Task: estimate the HSE06 result for MoCu4Al3 (P4/mmm).
Answer: volume 13.3 Å³/atom

Q: What does AM05 give for SrCa3Mg2Se6 (C2)?
A: The volume is 24.6 Å³/atom.

Task: estimate the PET-MAD-S 1.6 (machine-learned potential) result for Hg2Zn2Se3Te (Cm).
Answer: volume 27.5 Å³/atom

Q: What does MS2 give for ZnSO4 (I-4)?
A: The volume is 14.9 Å³/atom.
Measurements on ZnSO4 (Pnma) find a volume of 11.55 Å³/atom (diffraction).

Task: estimate the LDA result for CsSnBr3 (I4/mcm).
Answer: volume 35.8 Å³/atom

Task: estimate the PET-MAD-S 1.6 (machine-learned potential) result for MgZn4Se3Te2 (Cm) (-2% biaxial strain in the (001) plane).
Answer: volume 25.1 Å³/atom

Q: What does SevenNet-0+D3(BJ) (machine-learned potential) give for Rb2TiF4Cl2 (C2/m)?
A: The volume is 20.9 Å³/atom.

Q: What does HSE06 give for AuCuCoSn (P3m1)?
A: The volume is 17.1 Å³/atom.

Task: estimate the r2SCAN-L result for AlB2-type MgB2.
Answer: volume 9.4 Å³/atom
Experiment gives it a volume of 9.68 Å³/atom (diffraction).

Task: estimate the vdW-DF3-opt2 result for Cs2KRbAg2Sb2 (Pm).
Answer: volume 38.0 Å³/atom

Task: estimate the EAM (force field) result for Heusler TiCo2Al (Fm-3m).
Answer: volume 13.8 Å³/atom

Q: What does PBEsol give for Mg6SSe2Te3 (Pm)?
A: The volume is 28.8 Å³/atom.

Task: estimate the rVV10 result for Sb2PS2 (C2/m).
Answer: volume 24.6 Å³/atom

Task: estimate the AM05 result for Hf2Si (I4/mcm) (+1% uniaxial strain along [110]).
Answer: volume 18.2 Å³/atom

Task: estimate the LDA result for GaGeTe (C2/m).
Answer: volume 26.5 Å³/atom

Task: estimate the rVV10 result for HfSeTe (P3m1) (at 3 GPa).
Answer: volume 26.5 Å³/atom

Q: What does SCAN+rVV10 give for SiTe (Cmc2_1)?
A: The volume is 28.6 Å³/atom.

Q: What does GFN1-xTB (tight binding) give for In2GaAlP4 (Cm) (-1.2% biaxial strain in the (100) plane)?
A: The volume is 23.5 Å³/atom.

Q: What does r2SCAN-L give for Sc2SbAsO6 (R3m)?
A: The volume is 14.7 Å³/atom.

Task: estimate the vdW-DF3-opt1 result for Sc2SbBi (P6_3/mmc) (at 1 GPa).
Answer: volume 25.3 Å³/atom

Q: What does PBEsol give for Pb7SnTe8 (P4/mmm)?
A: The volume is 33.1 Å³/atom.

Task: estimate the PBEsol+U result for ZnB2O4 (C2/c).
Answer: volume 7.6 Å³/atom

Task: estimate the HSE06 result for B2 CoGa (Pm-3m) (+1% biaxial strain in the (111) plane).
Answer: volume 11.6 Å³/atom
As measured, unstrained CoGa (Pm-3m) has a volume of 11.92 Å³/atom (diffraction).

Q: What does GFN1-xTB (tight binding) give for Mo3S3Se2Te (Cm) (remark: doubtful: it relaxed to a cell whose proportions differ from the given one's by over 8%)?
A: The volume is 18.8 Å³/atom.